Calculated properties

Task: estimate the r2SCAN+SOC result for cubic Ni2CuSn (Fm-3m, #225) (+2% uniaxial strain along [110]).
Answer: density of states within about 0.2 eV of the Fermi energy 0.541 states/eV per atom, average band velocity magnitude at EF 6.142 10⁵ m/s, energy relative to the unstrained structure 1.029 meV per atom and stress along the uniaxial loading direction (positive for tension) 0.612 GPa

Task: estimate the EV93 result for Y3Ir2AgIn3 (P-62m) (at 2 GPa).
Answer: density of states within about 0.2 eV of the Fermi energy 0.629 states/eV per atom

Q: What does GGA-PBEsol give for orthorhombic HgAsP (I212121, #24)?
A: The density of states within about 0.2 eV of the Fermi energy is 0.108 states/eV per atom.

Q: What does vdW-DF-cx give for CrMnF6 (R-3) (on the lattice of CrNiF6)?
A: The density of states within about 0.2 eV of the Fermi energy is 0.498 states/eV per atom, the spin polarisation of the electronic states near the Fermi level is 94.16 % and the maximum atom-resolved spin moment is 3.492 Bohr magnetons.

Task: estimate the LDA result for tetragonal Ba2Pb2As2O (I4/mmm, #139).
Answer: density of states within about 0.2 eV of the Fermi energy 0.155 states/eV per atom

Q: What does HSE give for Ag5Li3 (P4/mmm) (-0.5% biaxial strain in the (110) plane)?
A: The density of states within about 0.2 eV of the Fermi energy is 0.279 states/eV per atom.

Task: estimate the r²SCAN result for rhombohedral CuB2SiO6 (R-3, #148).
Answer: density of states within about 0.2 eV of the Fermi energy 0.506 states/eV per atom, spin polarisation of the electronic states near the Fermi level -100 % and maximum atom-resolved spin moment 0.707 Bohr magnetons

Task: estimate the GGA-PBEsol result for orthorhombic iron monoaluminide (Pnma, #62).
Answer: density of states within about 0.2 eV of the Fermi energy 0.739 states/eV per atom, spin polarisation of the electronic states near the Fermi level -40.28 % and maximum atom-resolved spin moment 1.863 Bohr magnetons
Measurements on FeAl (Pm-3m) find an ordered moment of 0 μB (for Fe).

Q: What does LAK give for hexagonal ScPdSn (P-62m, #189)?
A: The density of states within about 0.2 eV of the Fermi energy is 0.297 states/eV per atom.

Task: estimate the WC result for hexagonal niobium monosulfide (P-6m2, #187) (+2.25% biaxial strain in the (0001) plane, other dimensions held).
Answer: density of states within about 0.2 eV of the Fermi energy 0.679 states/eV per atom and average band velocity magnitude at EF 5.231 10⁵ m/s

Q: What does r²SCAN give for tetragonal Sc3Ni2Al (P4/mmm, #123)?
A: The density of states within about 0.2 eV of the Fermi energy is 0.618 states/eV per atom.

Task: estimate the r²SCAN result for NbMoCr2N2 (P4mm) (-1% biaxial strain in the (001) plane).
Answer: density of states within about 0.2 eV of the Fermi energy 0.373 states/eV per atom, energy relative to the unstrained structure 5.375 meV per atom and average of the two in-plane principal stresses (tension taken as positive) -8.095 GPa

Q: What does LDA give for hexagonal Ir2B3 (P63/mmc, #194) (on the lattice of Co2B3)?
A: The density of states within about 0.2 eV of the Fermi energy is 0.244 states/eV per atom.

Q: What does r²SCAN give for tetragonal La2Pd4Al3Si (P-4m2, #115) (+1.6% biaxial strain in the (100) plane) (remark: doubtful)?
A: The density of states within about 0.2 eV of the Fermi energy is 0.583 states/eV per atom.

Q: What does optB88-vdW give for hexagonal Mn5Ni (P-62m, #189)?
A: The density of states within about 0.2 eV of the Fermi energy is 1.347 states/eV per atom.

Task: estimate the r²SCAN result for rhombohedral Sc2Au2Cd3 (R-3m, #166) (-3.6% biaxial strain in the (0001) plane, other dimensions held).
Answer: density of states within about 0.2 eV of the Fermi energy 0.374 states/eV per atom, energy relative to the unstrained structure 42.52 meV per atom and average of the two in-plane principal stresses (tension taken as positive) -9.787 GPa